DFT results

In the lab, C10H3Br2Cl2IN2 (P1) shows a volume of 16.71 Å³/atom (110 K, diffraction).
Q: What does r²SCAN+D3(BJ) give for C₁₀H₃Br₂Cl₂IN₂ in P1?
A: The mean atomic volume is 16.6 Å3/atom.

Q: What does PBEsol give for Ce2Se2BrCl in P-4m2?
A: The mean atomic volume is 24.2 Å3/atom.

Task: estimate the MACE-MPA-0 (machine-learned potential) result for Al₃Cu₃Rh in R3m.
Answer: mean atomic volume 13.8 Å3/atom

Task: estimate the SevenNet-l3i5 (machine-learned potential) result for CrN2 in P-6m2.
Answer: mean atomic volume 7.8 Å3/atom

In the lab, InSeI (I41/a) shows a volume of 36.45 Å³/atom (diffraction).
Q: What does LDA give for InSeI (indium selenoiodide) in P3m1?
A: The mean atomic volume is 28.9 Å3/atom.

Q: What does EAM (force field) give for FeNiPt₂ in P2/m?
A: The mean atomic volume is 12.6 Å3/atom.

Q: What does r2SCAN give for Cu₄S in P-42₁c (remark: doubtful)?
A: The mean atomic volume is 13.6 Å3/atom.

Q: What does EAM (force field) give for TiTaCo4Pt2 in Pmm2?
A: The mean atomic volume is 13.5 Å3/atom.

Task: estimate the MACE-MPA-0 (machine-learned potential) result for CoCuRh₄Ru₂ in C222.
Answer: mean atomic volume 13.5 Å3/atom

Q: What does PBEsol give for Al₃AsGa₄P₆ in R3m?
A: The mean atomic volume is 20.6 Å3/atom.

Task: estimate the HSE06+D3 result for ZrSnPtSe6 in P3m1 (+3% biaxial strain in the (0001) plane).
Answer: mean atomic volume 25.2 Å3/atom

In experiments on unstrained C8H7BrO2 (P-1), the volume is 10.70 Å³/atom (173 K, diffraction).
Q: What does r²SCAN+D3(BJ) give for C₈H₇BrO₂ in P-1 ((001) biaxial strain, ε = -2%)?
A: The mean atomic volume is 10.2 Å3/atom.

Task: estimate the r2SCAN result for β-Ge3N4 in P63/m (+3% biaxial strain in the (11-20) plane).
Answer: mean atomic volume 12.8 Å3/atom

Q: What does TM give for LiCaLuF6 in P3?
A: The mean atomic volume is 11.1 Å3/atom.

Q: What does PET-MAD-S 1.6 (machine-learned potential) give for Ge₅Sn in Cm (pressure: 1 GPa)?
A: The mean atomic volume is 24.6 Å3/atom.

Task: estimate the GAM result for Cd₃Mg₃S₄Se₂ in P3m1 ((0001) biaxial strain, ε = +1.5%).
Answer: mean atomic volume 26.9 Å3/atom

Task: estimate the vdW-DF3-opt1 result for As₄CaSr in C2/m.
Answer: mean atomic volume 24.2 Å3/atom

Q: What does r2SCAN give for HfMoO₉Ti in P4mm?
A: The mean atomic volume is 15.1 Å3/atom.

Experiment gives C6H9FO4 (P212121) a volume of 8.98 Å³/atom (150 K, diffraction).
Q: What does rVV10 give for C6H9FO4 in P212121?
A: The mean atomic volume is 8.6 Å3/atom.

Q: What does r2SCAN give for Mg4ZnSSe4 in P1?
A: The mean atomic volume is 24.7 Å3/atom.

Experiment gives S (R-3) at ambient pressure a volume of 24.10 Å³/atom (diffraction).
Q: What does HSE06+D3 give for rhombohedral sulfur in R-3 (pressure: 8 GPa)?
A: The mean atomic volume is 17.9 Å3/atom.

Task: estimate the r²SCAN+rVV10 result for tetragonal CHN in I4mm (at 3 GPa).
Answer: mean atomic volume 10.1 Å3/atom

Task: estimate the PET-MAD-S 1.6 (machine-learned potential) result for Ge₁₂Pb₃Si in R3m.
Answer: mean atomic volume 26.3 Å3/atom

Experimentally, Lu2Si2O7 (C2/m) has a volume of 12.51 Å³/atom (293 K, diffraction).
Q: What does PBEsol give for Lu2Si2O7 in Fd-3m?
A: The mean atomic volume is 9.8 Å3/atom.

Q: What does HSE06 give for Mn3Al2Si in Cmmm (remark: doubtful)?
A: The mean atomic volume is 14.7 Å3/atom.

Q: What does r2SCAN give for AlO₈Sc₃Zn₂ in R-3m?
A: The mean atomic volume is 11.3 Å3/atom.

Q: What does r2SCAN give for CaAl2Te4 in I422 (+2% biaxial strain in the (110) plane)?
A: The mean atomic volume is 33.0 Å3/atom.

Q: What does MACE-MPA-0 (machine-learned potential) give for C₂RhU₂ in I4/mmm?
A: The mean atomic volume is 14.8 Å3/atom.

Task: estimate the PBEsol result for H₆IrKLi₂ in P-3m1.
Answer: mean atomic volume 13.0 Å3/atom

Task: estimate the r2SCAN result for In₂IrMg₄Pt in P-6m2.
Answer: mean atomic volume 19.4 Å3/atom

Task: estimate the HSE12s+SOC result for YAgPb in P63/mmc.
Answer: mean atomic volume 24.8 Å3/atom

Task: estimate the rVV10 result for C₄H₆N₂S₄ in P-1 (pressure: 1 GPa).
Answer: mean atomic volume 12.0 Å3/atom